Computed values

Calculations on 2H-CuAlO2 (space group P63/mmc) with PET-MAD-S 1.6 (machine-learned potential) (remark: without LO-TO splitting) yield a maximum zone-center phonon frequency (no LO-TO splitting) of 831 1/cm. Experiment gives CuAlO2 (rhombohedral delafossite, R-3m) a highest zone-centre phonon of 767.2 cm⁻¹ (Raman spectroscopy). With PBEsol, we obtain for Chevrel-phase NaMo6Se8 (+3% biaxial strain in the (10-10) plane) a c of 12.07 angstrom, a density of 6.545 g/cc, a ⟨d_NN⟩ of 2.557 angstrom, a shortest Se–X distance (X in the first shell) of 2.493 angstrom, a largest Se–ligand distance in the first coordination shell of 2.917 angstrom and a perpendicular strain ε_⊥ along the (10-10) normal of -3.094 %. In the lab, unstrained NaMo6Se8 (R-3) shows a = 9.572, c = 11.716 Å (300 K, diffraction). With PBE, we obtain for Al (space group Fm-3m) (at 1.5 GPa) an atomic volume of 16.1 Å^3/atom. When Al (Fm-3m) at ambient pressure is measured, the volume is 16.60 Å³/atom (diffraction). Calculations on SrNiAu2As (space group P4/nmm) with PBE yield an a of 6.723 angstrom and a c of 4.648 angstrom. Calculations on a sheet of YLuCl6 (+3% biaxial strain in its plane) with r2SCAN yield a calculated energy band gap of 5.78 eV. With PBE, we obtain for LaPdIn (space group P-62m) a density of 8.117 g/cc, a ⟨d_NN⟩ of 2.981 angstrom, an a of 7.764 angstrom, a c of 4.234 angstrom and an avg. NN distance at the Pd site (9 neighbors) of 3.056 angstrom. Experiment gives it a = 7.738, c = 4.144 Å (hexagonal ZrNiAl-type, 300 K, powder XRD). Calculations on Ag2InSn (space group P3m1) (+1% biaxial strain in the (0001) plane) with PBEsol yield a calculated energy band gap of 0.00 eV. With PBEsol, we obtain for KCd4As3 (space group R-3m) a D(E) averaged from about 0.2 eV below to about 0.2 eV above E_F of 0.041 states/eV per atom. Calculations on Mo2Se3Te (space group P3m1) with PBE+D3(BJ) (remark: doubtful) yield a static dielectric constant κ of 16.4. With GFN1-xTB (tight binding), we obtain for a two-dimensional crystal of NbSe2 (-0.75% biaxial strain in its plane) (remark: without LO-TO splitting) a maximum zone-center phonon frequency (no LO-TO splitting) of 272 1/cm. With WC, we obtain for Ag2NiSn (space group Pmmn) a D(E) averaged from about 0.2 eV below to about 0.2 eV above E_F of 0.424 states/eV per atom. With PBE, we obtain for FePtSi (space group Fdd2) an a of 9.481 angstrom, a unit-cell parameter b of 9.911 angstrom and a c of 7.443 angstrom. Calculations on Li2Zn2InSb (space group R3m) with MACE-MPA-0 (machine-learned potential) (remark: without LO-TO splitting) yield a maximum zone-center phonon frequency (no LO-TO splitting) of 277 1/cm. Calculations on LiAgF4 (space group P21/c) (at 5 GPa) with HSE06@PBE yield a calculated lowest direct band-gap energy E_dir of 3.754 eV. With PBEsol, we obtain for YTlOSe (space group Pmm2) (+0.8% biaxial strain in the (010) plane) a reciprocal of the direction-averaged inverse hole effective mass of 0.544 m0. Calculations on HfZrO4 (space group P21/c) (-3% biaxial strain in the (001) plane) with CHGNet 0.3.0 (machine-learned potential) yield a strain energy per atom of 20.15 meV per atom and a ⟨σ_∥⟩ (tension positive) of -8.546 GPa. Calculations on BN (space group P-6m2) (started as P-6m2) with rev-vdW-DF2 yield an isotropic shear modulus μ (Hill approximation) of 96.32 GPa, a Hill-averaged Young's modulus of 235.1 GPa, an elastic tensor component C11 of 889.1 GPa, an elastic tensor component C12 of 201.2 GPa and an elastic tensor component C13 of -0.58 GPa. As measured, BN (cubic (c-BN), F-43m) has a shear modulus of 405 GPa. As measured, BN (hexagonal, P63/mmc) has a Young's modulus of 33.78 GPa (ceramic, 298 K, hot-pressed, perpendicular to pressing). With PBE, we obtain for Cu4AlGa3O8 (space group P-3m1) (-2.4% biaxial strain in the (0001) plane) a strain energy per atom of 12.25 meV per atom and a ⟨σ_∥⟩ (tension positive) of -7.424 GPa. With PBEsol, we obtain for Ca2BiTaO6 (space group P21/c) (at 4 GPa) an a of 8.527 angstrom, a unit-cell parameter b of 5.391 angstrom, a c of 5.784 angstrom, a density of 7.070 g/cc, a ⟨d_NN⟩ of 2.088 angstrom and a shortest Bi–X distance (X in the first shell) of 2.218 angstrom. Calculations on a two-dimensional crystal of HfZrS4 (+2% uniaxial strain in its plane, at right angles to a shortest lattice vector) with PBE+SOC yield a CBM depth below vacuum of 5.21 eV. Calculations on Ba2AgSi3 (space group Fddd) (-2.4% uniaxial strain along [001]) with PBE yield a strain energy per atom of 3.684 meV per atom and a σ_uniaxial (tensile > 0) of -1.761 GPa. With PBE+D3(BJ), we obtain for In4Ga4SSe7 (space group Pm) (+2.4% uniaxial strain along [010]) a calculated energy band gap of 0.28 eV. With PBEsol, we obtain for CuCdGa4Bi4 (space group C222) (at 4.5 GPa) a D(E) averaged from about 0.2 eV below to about 0.2 eV above E_F of 0.418 states/eV per atom. With rVV10, we obtain for GeSc2Te4 (space group R3m) a formation energy from the elements of -0.84 eV atom⁻¹. With PET-OMat-S (machine-learned potential), we obtain for NbTi3Si2Ge2 (space group Pmmm) (+2.25% uniaxial strain along [010]) an atomic volume of 16.0 Å^3/atom. Calculations on GaVS2Se2 (space group Pm) with r²SCAN+rVV10 yield a net spin moment of 0.10 μB per atom. With LDA, we obtain for PbSbAsO6 (space group P312) (+1.2% biaxial strain in the (0001) plane) a strain energy per atom of 3.578 meV per atom and a ⟨σ_∥⟩ (tension positive) of 3.662 GPa. Calculations on SiC (space group P-6m2) with RPBE yield a formation energy from the elements of 1.08 eV atom⁻¹. As measured, SiC (cubic, beta, F-43m) has a formation enthalpy of -65.3 kJ/mol (298.15 K). With PET-OMat-S (machine-learned potential), we obtain for Co2AgCu2 (space group R-3m) (-1.2% biaxial strain in the (0001) plane) a strain energy per atom of 3.548 meV per atom and a ⟨σ_∥⟩ (tension positive) of -3.846 GPa. With PBEsol, we obtain for SnPbGe2 (space group P-4m2) (-1% uniaxial strain along [001]) an a of 4.404 angstrom, a c of 6.148 angstrom, a density of 6.561 g/cc, a ⟨d_NN⟩ of 2.673 angstrom, a shortest Ge–X distance (X in the first shell) of 2.660 angstrom and a largest Ge–ligand distance in the first coordination shell of 2.711 angstrom. With GFN1-xTB (tight binding), we obtain for WMo3Se8 (space group Imm2) an atomic volume of 19.7 Å^3/atom. Calculations on Hf2SnGeO8 (space group Immm) with PBEsol (remark: without LO-TO splitting) yield a maximum zone-center phonon frequency (no LO-TO splitting) of 784 1/cm.